Ag$_{2}$O$_{4}$Zn$_{3}$ (space group P1) was studied in r2SCAN meta-GGA, where its energy of formation equals -1.12 eV/atom. Within r2SCAN+U, NbO$_{5}$Ti$_{2}$ (space group C2) is found to have a largest atomic moment of 0.64 μB and a magnetisation of 0.00 T. Within HSE06 hybrid DFT, Ba3IrO6 (space group C2/m) is found to have a calculated band gap of 1.95 eV. Within r2SCAN+rVV10, AsAuC (space group P2/m) is found to have a net moment of 0.00 μB/atom. Within r2SCAN+rVV10, Mg$_{2}$O$_{4}$S$_{2}$ (space group P222$_{1}$) is found to have an energy of formation of -2.00 eV/atom. Be$_{2}$N$_{6}$Si$_{3}$Zn (space group C2) was studied in r2SCAN meta-GGA, where its electronic permittivity by r2SCAN equals 4.49. Within r2SCAN meta-GGA, Be$_{2}$MgV (space group P3m1) is found to have a net moment of 0.29 μB/atom. C$_{2}$Ca$_{2}$GaN$_{5}$ (space group P2$_{1}$/m) was studied in r2SCAN meta-GGA, where its density equals 2.92 g/cm³, its energy above competing phases equals 70 meV/atom and its cohesive energy equals 5.50 eV/atom. Within r2SCAN+rVV10, YAgTa2Te6 (space group P-1) is found to have an energy of formation of -0.63 eV/atom. AlTc$_{7}$ (space group P$\bar{6}$m2) (ISPIN = 1) was studied in r2SCAN meta-GGA, where its density equals 10.43 g/cm³, its cohesive energy equals 6.00 eV/atom and its states at Fermi level equals 0.728 per eV per atom. Within r2SCAN+rVV10, As$_{2}$Be$_{2}$Mn$_{2}$Te$_{10}$Zn$_{9}$ (space group P4$_{2}$/nmc) is found to have an energy of formation of -0.47 eV/atom. Within r2SCAN+rVV10, GaO$_{6}$SbTi (space group P$\bar{3}$1c) is found to have a net moment of 0.00 μB/atom. O$_{5}$Sr$_{4}$Zn (space group Pca2$_{1}$) was studied in r2SCAN meta-GGA, where its volume equals 16.2 Å³/atom. Within r2SCAN+rVV10, Fr$_{2}$HSb (space group I4mm) is found to have a bulk modulus of 10 GPa. Within r2SCAN+U, As$_{2}$O$_{9}$V$_{3}$ (space group P2$_{1}$) is found to have a bulk modulus of 48 GPa. Ga$_{7}$Ge$_{2}$ (space group Pmna) was studied in r2SCAN meta-GGA, where its volume equals 20.1 Å³/atom. Within r2SCAN meta-GGA, B$_{16}$O$_{3}$TiY$_{10}$ (space group P$\bar{3}$m1) is found to have an energy of formation of -1.18 eV/atom. Within r2SCAN meta-GGA, GdI$_{5}$RuY$_{3}$ (space group P1) is found to have an energy of formation of -1.26 eV/atom. Within r2SCAN+U, Ba$_{4}$Ni$_{2}$O$_{12}$RuSc (space group R3m) is found to have a net moment of 0.00 μB/atom. Within r2SCAN+rVV10, GeSe$_{4}$Si (space group I$\bar{4}$) is found to have an energy of formation of -0.40 eV/atom. CsCl-type HfOs was studied in r2SCAN meta-GGA, where its bulk modulus equals 236 GPa. Ca$_{2}$O$_{5}$U (space group P2$_{1}$/c) was studied in r2SCAN meta-GGA, where its energy of formation equals -3.42 eV/atom. Within r2SCAN+rVV10, BiHfInSe (space group P1) is found to have a density of 9.55 g/cm³, an energy above competing phases of 53 meV/atom, a cohesive energy of 4.30 eV/atom and a states at Fermi level of 0.20 per eV per atom. Within classical Monte Carlo in a field (on HSE06's couplings and r2SCAN+U's moments), CrMoO$_{4}$ (space group Cmmm) is found to have a peak entropy change in 5 T per volume of 54 mJ/(cm³ K) and a peak entropy change in 5 T of 9.7 J/(kg K). Within r2SCAN meta-GGA, CaC2As2 (space group P-1) is found to have an energy above competing phases of 71 meV/atom and a states at Fermi level of 0.15 per eV per atom. NaAgNb4Br4F24 (space group P-1) was studied in HSE06 hybrid DFT, where its calculated least direct gap equals 0.98 eV. Within HSE06 hybrid DFT, Cs$_{3}$SiTe$_{3}$ (space group C2/m) is found to have a calculated band gap of 2.48 eV. Within r2SCAN meta-GGA, AuPd (space group I4$_{1}$/amd) is found to have an energy of formation of -0.11 eV/atom. Within r2SCAN meta-GGA, the (010) surface of MnFe (space group Pmmn) is found to have a work function of 4.12 eV. NbO$_{4}$Sc (space group P2$_{1}$2$_{1}$2) was studied in r2SCAN meta-GGA, where its volume equals 11.7 Å³/atom. Within r2SCAN meta-GGA, MoO$_{4}$Pb (space group P2/c) is found to have a volume of 15.2 Å³/atom. In the lab, MoO4Pb (I41/a) shows a volume of 14.90 Å³/atom (diffraction). Within r2SCAN meta-GGA, MgO$_{2}$Zn (space group Pmc2$_{1}$) is found to have a bulk modulus of 137 GPa.